{"compound": "cubic antiperovskite Ca3GeO", "measured": "a = 4.728 Å (diffraction)", "method": "DFT-r2SCAN", "unit-cell edge length a [Å]": 4.705}
{"compound": "MoNi9Al2", "space_group": "P4/mmm", "system": "Fe on the Ni site (Fe_Ni) (site 3 of 4), 1 in every 36 substituted", "method": "DFT-r2SCAN", "unit-cell edge length a [Å]": 3.568, "length of lattice vector c [Å]": 10.55, "mean distance between the dopant and its 12 nearest neighbours [Å]": 2.525, "lattice volume change on a per-atom basis [%]": 0.415}